DFT results

- Na2PdP (Cmcm): r2SCAN+rVV10 theoretical density 3.85 g/cc, signed distance to the hull of all other phases (positive above) 42 meV per atom, cohesive energy of the solid 3.05 eV/atom, D(E_F) 0.53 per eV per atom
- A-site-ordered perovskite PrCu3Mn4O12: r²SCAN bulk modulus B 226 GPa
- hexagonal Bi2Ge3O9 (P6_3/m): Meep, on r2SCAN with the gap of HSE06 metalens zone efficiency at 633 nm 20.5 %
- RbNaO (P4/nmm): HSE computed band gap 3.8 eV
- Pr2Cu2Ge3 (Cmcm): r²SCAN shear modulus G 53 GPa, tensile modulus 134 GPa
- monoclinic ZnTeO4 (P2/c), temperature: 300: Boltzmann equation in PET-OMat, on a structure that the potential relaxed and DFT didn't orientationally averaged κ_ph at T = 300 K from the BTE with MLIP force constants 3.81 W/(m·K), highest principal lattice thermal conductivity at 300 K from the Peierls–Boltzmann equation with a machine-learned force field 5.20 W/(m·K), smallest eigenvalue of κ_lat (ML potential, phonon BTE, T = 300 K) 3.04 W/(m·K), κ_L anisotropy (max/min) at 300 K from the phonon BTE with an ML potential 1.71, orientation-averaged phonon thermal conductivity at 300 K excluding phonon-isotope scattering (BTE with MLIP force constants) 3.85 W/(m·K), mean ratio of phonon linewidth to phonon frequency at 300 K from the Boltzmann equation with MLIP force constants 2.34 %
- rocksalt columbium carbide: r²SCAN spin polarization of the current (negative for minority spin) 0.00 %, ω_p,min over all directions 7.71 eV, ω_p (maximum over directions) 7.71 eV, resistivity scaling figure of merit ρ_0 × λ 7.1 10⁻¹⁶ Ω m², ρ_0λ along the optimal transport axis 7.1 10⁻¹⁶ Ω m², resistivity–mean free path product along the least favorable axis 7.1 10⁻¹⁶ Ω m²
- CdGaON (Pca21): r2SCAN+D4 E_f -1.0 eV/atom
- orthorhombic AlSb3O6 (Cmc2_1): r2SCANh mean atomic volume 16 Å3/atom
- hexagonal Zr5AlPb3 (P6_3/mcm): r²SCAN theoretical density 9.15 g/cc, signed distance to the hull of all other phases (positive above) -26 meV per atom, cohesive energy of the solid 4.95 eV/atom, D(E_F) 0.64 per eV per atom
- orthorhombic Hf6Zr3N (Cmc2_1): r2SCAN, with independent particles imaginary part of the film's refractive index at 365 nm 2.83, index of refraction of the film at 365 nm 2.04
- Zn3BeO4 (I-42m): r²SCAN r2SCAN phonon thermal conductivity in the a direction at 300 K from Boltzmann transport theory 23.80 W/(m·K), κ_L along b at 300 K (r2SCAN, phonon BTE) 23.80 W/(m·K), lattice thermal conductivity along the c axis at 300 K (BTE, r2SCAN) 21.67 W/(m·K), r2SCAN BTE mean free path Λ_50 at 50% thermal conductivity accumulation at 300 K 118.8 nm, κ_L (avg., isotopically pure, 300 K, r2SCAN-BTE) 24.86 W/(m·K), 4ph scattering rate Γ_4ph normalised by the total rate for heat-carrying modes at 300 K (BTE with r2SCAN force constants) 6.0 %
- trigonal ordered Mg0.5Zn0.5O (P3m1): evGW0 from r2SCAN minimum direct band gap (evGW0) 4.70 eV [expt.: Mg0.5Zn0.5O (alloy, P63mc): band gap 4.5 eV (film)]
- triclinic AgCd3InS5 (01-2) (P1): r²SCAN (remark: perhaps lowered by a distortion) surface energy σ 0.4 J/m²
- monoclinic Bi2AsS2 (C2/m): r2SCAN+rVV10 phonon thermal conductivity κ_ph in the direction where it is highest, from the Boltzmann equation with r2SCAN at 300 K 3.49 W/(m·K)
- monoclinic CaAl2O4 (calcium monoaluminate) (P2_1/m): GGA-PBEsol net magnetization 0.0 μB per atom